Calculated properties

HSE06 gives Ti<sub>V</sub> in orthorhombic nickel vanadium oxide (NiVO<sub>4</sub>) (space group #74) (on 1 of 6 sublattice sites) (remark: doubtful) a computed max. energy gap near E<sub>F</sub> of 1.027 eV, a computed HOMO-LUMO gap of 0.000 eV, a M<sub>tot</sub> per cell of 3 μB and a largest atomic spin magnetic moment of 0.915 μB.
GGA-PBEsol predicts that Sb substituting for Hg in MgCd2HgSe4 (space group I-42m) (1 in 5) has a computed max. energy gap near E<sub>F</sub> of 0.733 eV and a computed HOMO-LUMO gap of 0.000 eV.
DD-RSH-CAM gives S<sub>O</sub> in rhombohedral calcium nickel oxide (Ca<sub>4</sub>NiO<sub>6</sub>) (space group #167) (on 1 of 24 sublattice sites) a computed max. energy gap near E<sub>F</sub> of 3.595 eV and a computed HOMO-LUMO gap of 3.595 eV.
HISS predicts that ScInGaN3 (space group P-3m1) has a computed max. energy gap near E<sub>F</sub> of 3.345 eV and a computed HOMO-LUMO gap of 3.345 eV.
evGW0@r²SCAN gives orthorhombic Zn<sub>2</sub>GaNO<sub>2</sub> (space group #36) a computed max. energy gap near E<sub>F</sub> of 2.306 eV and a computed HOMO-LUMO gap of 2.306 eV.
r²SCAN+D3(BJ)-ATM gives Bi<sub>Te</sub> (site 2 of 2) in rhombohedral TaTe<sub>2</sub>H (space group #160) (on 1 of 32 sublattice sites) a computed max. energy gap near E<sub>F</sub> of 1.033 eV and a computed HOMO-LUMO gap of 0.000 eV.
GGA-PBEsol gives Ti on the Ba site (TiBa) in NiBaO3 (space group P63mc) (sublattice concentration 1/6) a computed max. energy gap near E<sub>F</sub> of 0.310 eV and a computed HOMO-LUMO gap of 0.000 eV.
HSE06 predicts that Fe<sub>Si</sub> in tetragonal SiS<sub>2</sub> (space group #122) (doped with 25% iron) has a computed max. energy gap near E<sub>F</sub> of 1.624 eV, a computed HOMO-LUMO gap of 0.438 eV, a M<sub>tot</sub> per cell of 4 μB and a largest atomic spin magnetic moment of 3.527 μB.
B1WC predicts that SrCuF4 (space group I4/mcm) (remark: doubtful) has a computed max. energy gap near E<sub>F</sub> of 4.116 eV.
HSE06+D3(BJ) predicts that F<sub>i</sub><sup>0</sup> in rhombohedral magnesium telluride (MgTe) (space group #166) (28-atom simulation cell) (remark: doubtful: the moment doesn't fit the electron count, so bands are partly filled on this k-mesh) has a computed max. energy gap near E<sub>F</sub> of 2.719 eV, a computed HOMO-LUMO gap of 0.000 eV, a M<sub>tot</sub> per cell of 0.750 μB and a largest atomic spin magnetic moment of 0.105 μB. In experiments on undoped MgTe (F-43m), the band gap is 3.5 eV (quoted in the Experimental column of Table 1).
r²SCAN gives Te substituting for Mg (4-fold site) in Mg2SiO4 (space group Cmc21) (1 in 20) (remark: doubtful: the cell isn't fully relaxed) a computed max. energy gap near E<sub>F</sub> of 2.897 eV and a computed HOMO-LUMO gap of 2.897 eV. Measurements on undoped Mg2SiO4 (forsterite, Pnma) find a band gap of 8.7 eV (300 K, normal-incidence specular reflectance).
HSE06 predicts that Ca<sub>In</sub> (site 1 of 2) in c-In<sub>2</sub>O<sub>3</sub> (on 1 of 16 sublattice sites) has a computed max. energy gap near E<sub>F</sub> of 2.651 eV and a computed HOMO-LUMO gap of 0.000 eV. Measurements on undoped In2O3 (cubic bixbyite, Ia-3) find a band gap of 2.7 eV (single crystal, photoemission).
HSE06 gives In5GaAl3As9 (space group P1) (middle pair) a computed max. energy gap near E<sub>F</sub> of 1.111 eV and a computed HOMO-LUMO gap of 1.111 eV.
r²SCANh predicts that Mg2C (space group Fm-3m) has a computed max. energy gap near E<sub>F</sub> of 1.584 eV and a computed HOMO-LUMO gap of 1.584 eV.
r²SCAN gives v<sub>Cd</sub><sup>0</sup> in orthorhombic CdZn<sub>3</sub>STe<sub>3</sub> (space group #25) (32-atom simulation cell) a computed max. energy gap near E<sub>F</sub> of 1.066 eV and a computed HOMO-LUMO gap of 0.000 eV.
GGA-PBEsol gives H substituting for O (site 2 of 4) in CuSeO4 (space group P-1) (1 in 24) (remark: doubtful) a computed max. energy gap near E<sub>F</sub> of 0.589 eV.